Calculated properties

Within DFT (r2SCAN), MnZn₃Te₄ (R3m, no. 160) (parallel spin configuration) is found to have a largest on-site spin moment of 4.259 μ_B.
Experiment gives NiWO4 (P2/c) at ambient pressure an ordered moment of 2.25 μB (single crystal, for Ni, single-crystal neutron diffraction). NiWO4 (P2/c) (at 2 GPa) was studied in DFT (r2SCAN), where its largest on-site spin moment equals 1.659 μ_B.
Within DFT-PBEsol, MgMnW₂O₈ (P2, no. 3) (uud spin arrangement) is found to have a largest on-site spin moment of 3.857 μ_B and a ΔE vs. the calculation with initially parallel spins of -20.83 meV per Mn atom.
PbVO₃ (P2₁/m, no. 11) (ferromagnetic order) was studied in DFT (r2SCAN), where its largest on-site spin moment equals 0.794 μ_B.
PrSCl (P4/nmm, no. 129) (shear strain of +2.4% between the [110] and [001] directions) was studied in PBEsol+SOC, where its largest on-site spin moment equals 1.880 μ_B and its maximum absolute site-resolved orbital moment m_orb equals 1.521 μ_B.
Within rSCAN, BaFeSeO₆ (P312, no. 149) (cell parameters taken from BaFeTeO₆) is found to have a largest on-site spin moment of 1.878 μ_B.
VMoF₆ (R3̄, no. 148) was studied in hybrid DFT (HSE06), where its largest on-site spin moment equals 2.586 μ_B.
LiUO3 (R-3c) was studied in hybrid DFT (HSE06), where its largest on-site spin moment equals 1.076 μ_B.
FeCoB2 (Amm2) (+3% biaxial strain in the (100) plane) was studied in DFT-PBEsol (remark: doubtful: a reported test of magnetic order or of stability may not show what is said of it), where its largest on-site spin moment equals 1.060 μ_B.
When MnTe (NiAs type, P63/mmc) is measured, the ordered moment is 5 μB (for Mn). Within hybrid DFT (HSE06), MnTe (P42/mnm) (remark: not the ground state) is found to have a largest on-site spin moment of 4.552 μ_B.
Within DFT (LDA), Fe2RuNi2Cu (C2) (spins up-up-down) is found to have a largest on-site spin moment of 1.862 μ_B and an energy difference E − E(ferromagnetic start) of 41.73 meV per Fe atom.
MnCo₂InN (P4/mmm, no. 123) (uniaxially strained by -0.8% along [001]) was studied in hybrid DFT (HSE06), where its largest on-site spin moment equals 3.628 μ_B.
In experiments on unstrained TlMnF3 (cubic perovskite, Pm-3m), the ordered moment is 4.9 μB (for Mn, 4.2 K, neutron diffraction). Within hybrid DFT (HSE06), thallium manganese trifluoride (TlMnF₃) (Pm3̄m, no. 221) (uniaxially strained by -2% along [001]) is found to have a largest on-site spin moment of 4.616 μ_B.
Within DFT (r2SCAN), K₃CeP₂S₈ (P2₁/c, no. 14) is found to have a largest on-site spin moment of 0.983 μ_B.
VTiSe₃Te (Cm, no. 8) was studied in HSE06+D3(BJ), where its largest on-site spin moment equals 1.702 μ_B.
Within DFT (LDA), Cs2MnF6 (P-3m1) (-2% biaxial strain in the (0001) plane) is found to have a largest on-site spin moment of 2.628 μ_B, an E_strain of 3.285 meV/atom and an average in-plane stress (tensile positive) of -1.426 GPa.
Within HSE12s, Ag2CrO2 (P-3m1) (spins up-up-down) is found to have a largest on-site spin moment of 2.847 μ_B.
Within LDA+U, CsRbMnF5 (Pmmm) is found to have a largest on-site spin moment of 3.733 μ_B.
Within MN15, C₁₄H₁₆Cu₂N₈S₄ (P1̄, no. 2) (P = 1 GPa) is found to have a largest on-site spin moment of 0.497 μ_B.
Within DFT (r2SCAN), UCuAs₂ (P4/nmm, no. 129) (under biaxial strain of +0.5% in the (001) plane) (remark: doubtful: differences from other cells or methods may come from unequal k-meshes, smearings or other settings) is found to have a largest on-site spin moment of 2.245 μ_B.
Within r²SCANh, Cu2CrGaO4 (P-3m1) (spins parallel) is found to have a largest on-site spin moment of 2.903 μ_B.
MgVI₄ (P2/m, no. 10) was studied in r²SCAN+D3(BJ)+SOC, where its largest on-site spin moment equals 2.666 μ_B and its maximum absolute site-resolved orbital moment m_orb equals 0.014 μ_B.
silver iron oxide (AgFeO₂) (P6₃/mmc, no. 194) (parallel spin configuration) was studied in DFT-PBEsol, where its largest on-site spin moment equals 1.041 μ_B, its D(E) averaged from about 0.4 eV below to about 0.4 eV above EF equals 0.671 states/eV per atom and its electron spin polarization in an energy window around EF equals -82.59 %.
lead manganese tungstate (Pb₂MnWO₆) (Fm3̄m, no. 225) was studied in LAK, where its largest on-site spin moment equals 4.483 μ_B.
Within hybrid DFT (HSE06), SrCuO2 (Cmcm) (+1% uniaxial strain along [010]) is found to have a largest on-site spin moment of 0.716 μ_B, an E_strain of 0.537 meV/atom and a uniaxial stress (+ tensile, − compressive) of 1.246 GPa.
MnHfF₆ (Fm3̄m, no. 225) (parallel spin configuration) was studied in LDA+U, where its largest on-site spin moment equals 4.678 μ_B.
FeMoS₄Cl (P4/nmm, no. 129) was studied in r²SCAN+rVV10, where its largest on-site spin moment equals 3.622 μ_B.
Within hybrid DFT (HSE06), SrCrO2 (P4/mmm) is found to have a largest on-site spin moment of 3.434 μ_B.
Experimentally, NpSb (Fm-3m) has an ordered moment of 2.5 μB (NaCl type, for Np). neptunium monoantimonide (NpSb) (Fm3̄m, no. 225) was studied in DFT-PBEsol, where its largest on-site spin moment equals 3.598 μ_B.
Within hybrid DFT (HSE06), SrCaFeGeO6 (P4/nmm) is found to have a largest on-site spin moment of 3.625 μ_B.
KAgMnCl₆ (P312, no. 149) was studied in hybrid DFT (HSE06), where its largest on-site spin moment equals 3.269 μ_B.
In the lab, unstrained NiPS3 (monoclinic layered honeycomb, C2/m) shows an ordered moment of 1.05 μB (for Ni, quoted from earlier experiment). Within rev-vdW-DF2, nickel hexathiohypodiphosphate (NiPS₃) (C2/m, no. 12) (uniaxially strained by +3% along [100]) is found to have a largest on-site spin moment of 1.050 μ_B, an E_strain of 6.249 meV/atom and a uniaxial stress (+ tensile, − compressive) of 3.736 GPa.